tetragonal BeCu2SiS4 (I-42m, #121) was studied in r2SCAN meta-GGA, where its unit-cell edge length a equals 5.006 Å, its c-axis lattice parameter equals 10.60 Å, its calculated density equals 3.658 g/cm3, its average nearest-neighbour interatomic distance equals 2.181 Å and its mean interatomic distance between copper and its 4 nearest neighbouring atoms equals 2.270 Å.

orthorhombic ordered Sc0.25Al0.75N (Amm2, #38) (biaxial ε_∥ = +1%, (010) plane) was studied in r2SCAN meta-GGA, where its unit-cell edge length a equals 3.205 Å, its b lattice parameter equals 6.348 Å, its c-axis lattice parameter equals 9.103 Å, its calculated density equals 3.262 g/cm3, its average nearest-neighbour interatomic distance equals 1.921 Å and its shortest center-to-vertex distance in the Sc coordination polyhedron equals 2.034 Å.

tetragonal In2GaP3 (I-4m2, #119) (biaxial ε_∥ = -0.75%, (001) plane) was studied in r2SCAN meta-GGA, where its unit-cell edge length a equals 4.029 Å, its c-axis lattice parameter equals 17.48 Å, its calculated density equals 4.594 g/cm3, its average nearest-neighbour interatomic distance equals 2.463 Å, its shortest center-to-vertex distance in the Ga coordination polyhedron equals 2.397 Å and its longest Ga bond length in the first coordination shell equals 2.397 Å.

Within r2SCAN meta-GGA, CdAl2SiN4 (I-42m) (at 10 GPa) is found to have a unit-cell edge length a of 4.521 Å, a c-axis lattice parameter of 8.288 Å, a calculated density of 4.911 g/cm3, an average nearest-neighbour interatomic distance of 1.825 Å and an average distance from the Al site to its 4 nearest neighbors of 1.887 Å.

cubic NbIrSn (F-43m, #216) was studied in r2SCAN meta-GGA, where its unit-cell edge length a equals 6.204 Å, its calculated density equals 11.23 g/cm3, its average nearest-neighbour interatomic distance equals 2.687 Å, its shortest center-to-vertex distance in the Nb coordination polyhedron equals 2.687 Å and its longest Nb bond length in the first coordination shell equals 2.687 Å. When NbIrSn (F-43m) is measured, a = 6.178 Å.

RbCdSbBr3Cl3 (P1) (-1.6% uniaxial strain along [100]) was studied in r2SCAN meta-GGA, where its unit-cell edge length a equals 6.916 Å, its b lattice parameter equals 7.077 Å, its c-axis lattice parameter equals 7.408 Å, its calculated density equals 3.486 g/cm3, its average nearest-neighbour interatomic distance equals 2.756 Å and its shortest center-to-vertex distance in the Sb coordination polyhedron equals 2.641 Å.

Within HSE06 hybrid DFT, orthorhombic ordered GaP0.8Sb0.2 (Imm2, #44) (biaxial ε_∥ = +1%, (100) plane) is found to have a unit-cell edge length a of 3.935 Å, a b lattice parameter of 20.00 Å, a c-axis lattice parameter of 5.647 Å, a calculated density of 4.442 g/cm3, an average nearest-neighbour interatomic distance of 2.407 Å and a shortest center-to-vertex distance in the Sb coordination polyhedron of 2.574 Å.

V5Ni (P-1) was studied in r2SCAN meta-GGA, where its unit-cell edge length a equals 3.014 Å, its b lattice parameter equals 4.861 Å, its c-axis lattice parameter equals 5.787 Å, its calculated density equals 6.814 g/cm3, its average nearest-neighbour interatomic distance equals 2.534 Å and its mean interatomic distance between nickel and its 14 nearest neighbouring atoms equals 2.720 Å.

Within r2SCAN meta-GGA, orthorhombic ScRh2Si2 (Fmmm, #69) is found to have a unit-cell edge length a of 5.609 Å, a b lattice parameter of 5.612 Å, a c-axis lattice parameter of 9.775 Å, a calculated density of 6.626 g/cm3, an average nearest-neighbour interatomic distance of 2.486 Å and a mean interatomic distance between rhodium and its 4 nearest neighbouring atoms of 2.358 Å.

rhombohedral Ca2PdAl3 (R-3m, #166) was studied in r2SCAN meta-GGA, where its unit-cell edge length a equals 5.556 Å, its c-axis lattice parameter equals 13.52 Å, its calculated density equals 3.686 g/cm3 and its average nearest-neighbour interatomic distance equals 2.922 Å.

monoclinic Cu2CdGeSSe3 (Cm, #8) was studied in r2SCAN meta-GGA, where its unit-cell edge length a equals 8.055 Å, its b lattice parameter equals 8.075 Å, its c-axis lattice parameter equals 6.760 Å, its calculated density equals 5.430 g/cm3, its average nearest-neighbour interatomic distance equals 2.355 Å and its conventional unit cell angle β equals 126.1 °.

Ru5Ni (P-6m2) (+1.2% uniaxial strain along [1-100]) was studied in r2SCAN meta-GGA, where its unit-cell edge length a equals 2.711 Å, its c-axis lattice parameter equals 12.52 Å, its calculated density equals 11.85 g/cm3, its average nearest-neighbour interatomic distance equals 2.588 Å, its shortest center-to-vertex distance in the Ru coordination polyhedron equals 2.557 Å and its longest Ru bond length in the first coordination shell equals 2.711 Å.

Within r²SCAN+D3(BJ), monoclinic SeOF2 (P2_1/m, #11) (remark: doubtful) is found to have a unit-cell edge length a of 4.062 Å and a b lattice parameter of 7.256 Å.

Within r2SCAN meta-GGA, monoclinic Y3LuB4 (Cm, #8) is found to have a unit-cell edge length a of 7.065 Å, a b lattice parameter of 6.366 Å, a c-axis lattice parameter of 6.643 Å, a calculated density of 5.591 g/cm3, an average nearest-neighbour interatomic distance of 2.150 Å and a conventional unit cell angle β of 105.4 °.

trigonal TaPt2S3Se3 (P3m1, #156) ([1-100] axis strained uniaxially by -2.4%) was studied in r²SCAN+D3(BJ), where its unit-cell edge length a equals 3.505 Å, its c-axis lattice parameter equals 17.04 Å, its calculated density equals 8.158 g/cm3, its average nearest-neighbour interatomic distance equals 2.448 Å, its shortest center-to-vertex distance in the Pt coordination polyhedron equals 2.385 Å and its longest Pt bond length in the first coordination shell equals 2.473 Å.

Within r2SCAN meta-GGA, Ga4NAs3 (Pmm2) is found to have a unit-cell edge length a of 3.810 Å, a b lattice parameter of 7.683 Å, a c-axis lattice parameter of 5.304 Å, a calculated density of 5.536 g/cm3 and an average nearest-neighbour interatomic distance of 2.211 Å.

Within r2SCAN meta-GGA, tetragonal PdNiGe (P4/nmm, #129) ([110] axis strained uniaxially by +1.5%) is found to have a unit-cell edge length a of 3.631 Å, a c-axis lattice parameter of 6.183 Å, a calculated density of 9.687 g/cm3, an average nearest-neighbour interatomic distance of 2.391 Å, a shortest center-to-vertex distance in the Ni coordination polyhedron of 2.359 Å and a longest Ni bond length in the first coordination shell of 2.591 Å. Experiment gives unstrained PdNiGe (PbFCl type, P4/nmm) a = 3.595, c = 6.272 Å (X-ray diffraction) and a density of 9.74 g/cm³ (X-ray density, X-ray diffraction).

Within r2SCAN meta-GGA, Mg2AgAlTe4 (I-42m) is found to have a unit-cell edge length a of 6.432 Å, a c-axis lattice parameter of 12.48 Å, a calculated density of 4.464 g/cm3 and an average nearest-neighbour interatomic distance of 2.695 Å.

Within DFT (PBEsol), MgGeN2 (R-3m) (+0.5% uniaxial strain along [11-20]) is found to have a unit-cell edge length a of 2.965 Å, a c-axis lattice parameter of 14.90 Å, a calculated density of 5.470 g/cm3, an average nearest-neighbour interatomic distance of 2.073 Å, a shortest center-to-vertex distance in the Ge coordination polyhedron of 2.034 Å and a longest Ge bond length in the first coordination shell of 2.046 Å. Measurements on unstrained MgGeN2 (Pna21) find a density of 4.41 g/cm³ (X-ray density, X-ray powder diffraction).

Within r2SCAN meta-GGA, CdZn2S3 (I-4m2) (-1.5% biaxial strain in the (001) plane) is found to have a unit-cell edge length a of 3.843 Å, a c-axis lattice parameter of 17.16 Å, a calculated density of 4.448 g/cm3, an average nearest-neighbour interatomic distance of 2.366 Å, a shortest center-to-vertex distance in the Zn coordination polyhedron of 2.334 Å and a longest Zn bond length in the first coordination shell of 2.338 Å.

Within r2SCAN meta-GGA, monoclinic Li3TaO4 (C2/m, #12) (biaxial ε_∥ = +2%, (001) plane) is found to have a unit-cell edge length a of 10.02 Å, a b lattice parameter of 3.102 Å, a c-axis lattice parameter of 5.091 Å, a calculated density of 5.743 g/cm3, an average nearest-neighbour interatomic distance of 1.982 Å and a shortest center-to-vertex distance in the O coordination polyhedron of 1.935 Å.

trigonal Ni2AuSn2 (P3m1, #156) (at p = 6 GPa) was studied in r2SCAN meta-GGA, where its unit-cell edge length a equals 4.228 Å, its c-axis lattice parameter equals 5.240 Å, its calculated density equals 11.29 g/cm3, its average nearest-neighbour interatomic distance equals 2.545 Å, its shortest center-to-vertex distance in the Ni coordination polyhedron equals 2.469 Å and its longest Ni bond length in the first coordination shell equals 2.780 Å.

Within r²SCAN+D3(BJ), trigonal TaPt2SSe5 (P3m1, #156) (biaxial ε_∥ = +0.8%, (0001) plane) is found to have a unit-cell edge length a of 3.643 Å, a c-axis lattice parameter of 16.87 Å, a calculated density of 8.548 g/cm3, an average nearest-neighbour interatomic distance of 2.519 Å, a shortest center-to-vertex distance in the Se coordination polyhedron of 2.487 Å and a longest Se bond length in the first coordination shell of 2.622 Å.

orthorhombic ordered NbAs0.125P0.875 (Cmm2, #35) (biaxial ε_∥ = -0.8%, (010) plane) was studied in r2SCAN meta-GGA, where its unit-cell edge length a equals 6.648 Å, its b lattice parameter equals 6.765 Å, its c-axis lattice parameter equals 11.39 Å, its calculated density equals 6.710 g/cm3, its average nearest-neighbour interatomic distance equals 2.533 Å and its shortest center-to-vertex distance in the P coordination polyhedron equals 2.522 Å.